First-principles data

SnSi4C3Ge2 in R3m, #160 by GFN1-xTB (tight binding) → density of states within about 0.2 eV of the Fermi level 0.121 states/eV per atom
PtS in P4_2/mmc, #131, +2% biaxial strain in the (001) plane, other dimensions held by optB88-vdW (remark: doubtful: the gap is so narrow that the bands may be crossed or inverted) → calculated smallest direct gap 0.067 eV; vs experimental value: unstrained PtS (P42/mmc): optical gap = 0.8 eV (298 K)
BiAlO3 in R3c, #161, on the lattice of BiFeO3 by hybrid DFT (HSE06) → calculated band gap 4.17 eV
Cd2Zn2S3Se in P3m1, #156 by DFT-PBE (remark: doubtful) → mean electronic relative permittivity 6.579, long-wavelength refractive index (mean over directions) 2.565
TaVN2 in P-3m1, #164 by DFT-PBE (remark: without LO-TO splitting) → top optical phonon 555 cm-1
FeMnCdPb in P4mm, #99, at 3 GPa by DFT (LDA) → density of states within about 0.2 eV of the Fermi level 0.856 states/eV per atom, mean Fermi velocity 2.658 10⁵ m/s, spin polarisation near the Fermi level -65.26 %, largest spin moment on one atom 3.775 μB
wurtzite GaN in P63mc, +2.4% uniaxial strain along [1-100] by GFN1-xTB (tight binding) (remark: without LO-TO splitting) → top optical phonon 458 cm-1; vs experimental value: unstrained GaN (P63mc): highest zone-centre phonon = 692 cm⁻¹ (300 K, inelastic x-ray scattering)
BaYbMg4Bi4 in C2/m, #12 by DFT-PBEsol → mean distance from the Ba site to its 6 nearest neighbours 3.437 Å
NaNiO2 in P6_3/mmc, #194 by DFT-PBE → energy of formation -0.92 eV/atom
Hg4CdSeTe4 in I-4, #82 by DFT (r2SCAN) → energy of formation -0.27 eV/atom
In2S3, sheet, on the lattice of Sb2S3 by HSEsol → electron affinity 3.97 eV
B27 TiSi by DFT-PBE → density of states within about 0.2 eV of the Fermi level 0.294 states/eV per atom
ZnBi2Te4, sheet by revPBE → electron affinity 4.35 eV
BiSbSTe2, 2D sheet by DFT-PBEsol (remark: doubtful) → ionization energy 6.04 eV
Ni2GeO4 in Fd-3m, spins alternating (001) planes by DFT-PBEsol → lattice constant a 8.204 Å, density 6.112 g/cm³, mean distance to the nearest neighbour 1.867 Å; vs experimental value: Ni2GeO4 (spinel, Fd-3m): a = 8.221 Å
TiReS3Se in P3m1, #156, -2% biaxial strain in the (0001) plane by PBE+D3(BJ) → net moment 0.03 μB/atom
Mn5FeSn2 in Amm2, #38, at 15 GPa by DFT (r2SCAN) → net moment 1.43 μB/atom
β-quartz GeO2 by DFT-PBEsol (remark: doubtful) → hole mass (harmonic mean over directions) 3.702 m_e
Ge4Se3Te in P4mm, #99 by hybrid DFT (HSE06) → calculated band gap 0.58 eV
GeSi4C5 in P3m1, #156 by PET-MAD-S 1.6 (machine-learned potential) → energy of formation -0.19 eV/atom
Zintl phase NaTl, +1% biaxial strain in the (110) plane by DFT-PBE → density of states within about 0.2 eV of the Fermi level 0.430 states/eV per atom, mean Fermi velocity 6.538 10⁵ m/s, energy relative to the unstrained cell 0.623 meV/atom, mean in-plane stress, positive in tension 0.353 GPa
AuScO3 in C2/c, #15 by SevenNet-l3i5 (machine-learned potential) → energy of formation -1.71 eV/atom
Sn2Ge3Se5 in C2/m, #12, +2% biaxial strain in the (001) plane by DFT-PBEsol → longest distance from Sn to its first shell of neighbours 2.994 Å, strain normal to the (001) plane -1.376 %
BAs, 2D sheet by PET-OMat-S+D3(BJ) (machine-learned potential) → lowest optical phonon at the zone centre (negative if imaginary) 169.2 cm⁻¹
α-MgH2 in P4_2/mnm, #136, at 4 GPa by PBE+D4 → volume 9.2 Å³/atom; vs experimental value: MgH2 (P42/mnm) at ambient pressure: volume = 10.27 Å³/atom (diffraction)
Zn5S4Se in R3m, #160, -1.5% uniaxial strain along [11-20] by DFT-PBE → lattice constant c 47.87 Å, density 4.283 g/cm³, mean distance to the nearest neighbour 2.364 Å, shortest distance from Zn to its first shell of neighbours 2.347 Å, longest distance from Zn to its first shell of neighbours 2.482 Å, mean transverse strain 0.423 %
2H-Si by DFT (LDA) → volume 19.7 Å³/atom; vs experimental value: Si (Fd-3m): volume = 20.02 Å³/atom (298 K, diffraction)
Cs4BiTaCl12 in P-3m1, #164 by PET-MAD-S 1.6+D3(BJ) (machine-learned potential) (remark: without LO-TO splitting) → top optical phonon 366 cm-1
HfCl4 in P2/c, #13 by r²SCANh → calculated smallest direct gap 5.106 eV
CdZnS2 in P6_3mc, #186, P3m1 order with 50% unlike pairs by PET-MAD-S 1.6 (machine-learned potential) → volume 22.4 Å³/atom
LuTlPI in R3m, #160, -3.6% biaxial strain in the (0001) plane, other dimensions held by HSE06@PBE → calculated band gap 2.20 eV
YPbPI2 in P-6m2, #187 by r²SCAN+rVV10 → lattice constant a 4.509 Å, lattice constant c 12.19 Å, density 4.496 g/cm³, mean distance to the nearest neighbour 3.020 Å